1. rhombohedral Cd3PbS2Te2 [R3m, No. 160]: DFT (PBEsol) V/N 31.1 Å3/atom
2. trigonal PtCu3Al6 [P3m1, No. 156], biaxial ε∥ = -1.2%, (0001) plane: BEEF-vdW V/N 15.2 Å3/atom
3. wurtzite-stannite Ag2HgSnSe4, +2% [001] uniaxial strain, lateral dimensions fixed: HSE06 hybrid DFT calculated band gap 0.44 eV
4. KInMo2O8 [P-3m1]: DFT-LDA (remark: doubtful) electron band mass 2.76 m_0
5. cubic RbBaP [F-43m, No. 216], at the lattice parameters of KBaP: HSE06 hybrid DFT E_onset (α = 10 μm⁻¹) 2.642 eV, reflectance (589 nm) 22.46 %, real part of the complex refractive index at 589 nm 2.798, optical extinction coefficient at a wavelength of 589 nm 0.095, real part of the complex refractive index at 193 nm 1.211, optical extinction coefficient at a wavelength of 193 nm 1.450
6. orthorhombic Ni2BiSbO8 [Imm2, No. 44]: r2SCAN+rVV10 (remark: doubtful: it includes the strain energy of another functional's geometry) formation energy -1.18 eV atom⁻¹
7. rhombohedral BaSrLa2N2O2 [R3m, No. 160], R3m ordering, 30% unlike pairs: DFT (PBEsol) formation energy -2.00 eV atom⁻¹
8. rhombohedral Fe6IrAl [R-3m, No. 166]: r2SCAN meta-GGA formation energy -0.16 eV atom⁻¹
9. tetragonal SNF [P-421c, No. 114], at a pressure of 2 GPa: r2SCANh calculated band gap 4.48 eV
10. hexagonal La3FeInS7 [P63, No. 173]: DFT (PBEsol) (remark: not the ground state) net magnetic moment μ 0.33 μB/atom
11. tetragonal Co3Al2 [P4/mmm, No. 123], biaxial ε∥ = +1%, (001) plane: SevenNet-0 (machine-learned potential) E_strained − E_unstrained 1.328 meV/atom, mean in-plane stress (negative in compression) 1.874 GPa
12. hexagonal ScPd6Pb2 [P-62m, No. 189]: r2SCAN-L calculated band gap 0.00 eV
13. Zn5S2SeTe2 [Cm]: r2SCAN meta-GGA formation energy -0.75 eV atom⁻¹
14. rhombohedral RuNiF6 [R-3, No. 148]: HSE06 hybrid DFT largest local spin magnetic moment μ_spin 1.801 Bohr magnetons
15. Cs2AuAs [Cmcm]: r2SCAN+D3(BJ) formation energy -0.61 eV atom⁻¹
16. rhombohedral cadmium thioindate [R-3m, No. 166]: PET-MAD-S 1.6+D3(BJ) (machine-learned potential) formation energy -0.82 eV atom⁻¹
17. C3H12AlN [R3m]: HSE06 hybrid DFT (remark: doubtful: it includes the strain energy of another functional's geometry) formation energy -0.15 eV atom⁻¹
18. MoRuSi [P-6m2], on the lattice of MoRuGe: r2SCAN+rVV10 density of states N(E) averaged over approximately EF ± 0.2 eV 0.366 states/eV per atom, mean Fermi speed 5.329 10⁵ m/s
19. monoclinic ordered Hf0.5Zr0.5N [C2/m, No. 12], biaxial ε∥ = -1%, (001) plane: PET-OMAD-S (machine-learned potential) V/N 11.4 Å3/atom
20. tetragonal BaSrCa4P2As2 [I4mm, No. 107]: HSE06 hybrid DFT calculated band gap 2.26 eV
21. AlB2-type chromium diboride [P6/mmm, No. 191], +2% biaxial strain in (0001), no Poisson relaxation: AM05 calculated band gap 0.00 eV; vs experimental value: unstrained CrB2 (P6/mmm): band gap = 0 eV (a metal, no gap)
22. monoclinic Sc3RhGaAl2SnGe [Pm, No. 6]: r2SCAN meta-GGA V/N 18.3 Å3/atom
23. B2 RhMn: TM V/N 13.5 Å3/atom; vs experimental value: volume = 14.10 Å³/atom (diffraction)
24. tetragonal Co2PtNi9 [P4/mmm, No. 123]: MACE-MPA-0 (machine-learned potential) V/N 11.4 Å3/atom
25. tetragonal CaTeSe2 [P4mm, No. 99]: DFT (PBEsol) V/N 26.5 Å3/atom
26. La4PdO7 [C2/m], -0.5% uniaxial strain along [001]: PET-OMAD-S (machine-learned potential) V/N 15.3 Å3/atom; vs experimental value: unstrained La4PdO7 (C2/m): volume = 15.51 Å³/atom (diffraction)
27. monoclinic Ir2Co2NiAl5 [C2/m, No. 12]: DFT (PBEsol) V/N 12.4 Å3/atom
28. monoclinic HfTa2W8 [C2/m, No. 12], ε_[001] = +1.5%, uniaxial: HSE06 hybrid DFT V/N 16.6 Å3/atom
29. triclinic C12H4P2Se2 [P-1, No. 2]: HSE06+D3 unit-cell parameter a 4.084 Å, lattice constant b 8.644 Å, lattice parameter c 17.59 Å, calculated density 1.980 g cm⁻³, mean nearest-neighbour distance 1.327 Å, shortest C–neighbor distance in the first coordination shell 1.079 Å
30. cubic gold [Fm-3m, No. 225], ε_[110] = -2.4%, uniaxial: MS1 V/N 16.8 Å3/atom; vs experimental value: unstrained Au (Fm-3m): volume = 16.88 Å³/atom (293 K, diffraction)
31. rhombohedral Ga3Al5PAs7 [R3m, No. 160]: MACE-MPA-0 (machine-learned potential) formation energy -0.45 eV atom⁻¹
32. NpSi3 [P4/mmm], +1.6% biaxial strain in the (001) plane: r2SCAN meta-GGA V/N 16.8 Å3/atom